Calculations on La2TlCoO6 in P21/c with PBE+U yield a heat of formation of -2.50 eV atom⁻¹.
With DFT (PBEsol), we obtain for Ni2AgCu3 in Pm a calculated energy gap of 0.00 eV.
With hybrid DFT (HSE06), we obtain for Cd2AsBr in P3m1 (+0.5% biaxial strain in the (0001) plane) a calculated energy gap of 0.00 eV.
With revTPSS, we obtain for Fe2Pt2Ni in I4mm (on the lattice of Fe2Co2Ni) an electronic DOS in a window of about ±0.2 eV centered on the Fermi energy of 1.013 states/eV per atom, a near-EF spin polarization of 0.61 % and a maximum site-projected spin moment of 2.109 μ_B.
As measured, CdS (P63mc) has a hole mass of 0.8 m_e (300 K). With rVV10, we obtain for wurtzite CdS in P63mc a directional harmonic mean hole mass ⟨1/mh*⟩⁻¹ of 0.274 mₑ.
Experimentally, unstrained ZnO (P63mc) has a highest zone-centre phonon of 551.7 cm⁻¹ (single crystal, 10 K, inelastic neutron scattering). Calculations on wurtzite ZnO (+3% shear strain between [11-20] and [0001]) with DFT (LDA) (remark: without LO-TO splitting) yield a highest Γ-point phonon frequency of 555 cm-1.
With MACE-MPA-0 (machine-learned potential), we obtain for Li2Mg4CoAu in R-3m (-1.2% uniaxial strain along [0001]) a strain energy of 0.725 meV/atom and a uniaxial stress (tension positive) of -1.158 GPa.
With DFT (PBEsol), we obtain for calcite-type InBO3 a directional harmonic mean hole mass ⟨1/mh*⟩⁻¹ of 1.513 mₑ.